Calculated properties

In experiments on Pb0.8Sn0.2Te (alloy, Fm-3m), the band gap is 0.21 eV (300 K, p-type, near-surface region, from extrapolation of capacitance curve, electrolyte capacitance-voltage). Pb4 Sn1 Te5 in Immm, No. 71 was studied in hybrid DFT (HSE06), where its computed band gap equals 0.89 eV.
Within DFT-PBEsol, Al2 As3 Ga2 N1 in Cm, No. 8 is found to have a formation energy of -0.33 eV per atom.
As measured, unstrained CdS (P63mc) has a band gap of 2.58 eV (at 1.3 K). Within SCAN0, rock-salt cadmium sulphide (under biaxial strain of -1% in the (001) plane) is found to have a computed band gap of 2.05 eV.
Within hybrid DFT (HSE06), Mg2B3 in C2/m (remark: doubtful: it relaxed to a cell whose proportions differ from the given one's by over 8%) is found to have a volume of 13.6 Å³ per atom.
Within PET-MAD-S 1.6+D3(BJ) (machine-learned potential), Al1 Hg1 I1 S1 in P3m1, No. 156 is found to have an elastic constant C44 of 4.54 GPa, a Poisson's ratio (Hill average) of 0.287, a longitudinal speed of sound in a polycrystal of 2.668 km/s, a transverse speed of sound in a polycrystal of 1.459 km/s and an elastic Debye temperature of 157.5 K.
Within DFT-PBEsol, LiBa2NbO6 in Fm-3m (remark: doubtful: a missing or small moment may come from starting with too little spin, or none) is found to have an electron-phonon coupling constant λ of 0.751 and an electrons' mean free path at 300 K of 0.900 nm.
Within WC, Ag1 Au1 Mg1 Y1 in I4/mmm, No. 139 is found to have a density of states within about 0.4 eV of the Fermi level of 0.577 states/eV per atom.
Within PET-OMat-S (machine-learned potential), Mg1 Pb2 S2 Sn1 Te2 in P2/m, No. 10 is found to have a volume of 28.8 Å³ per atom.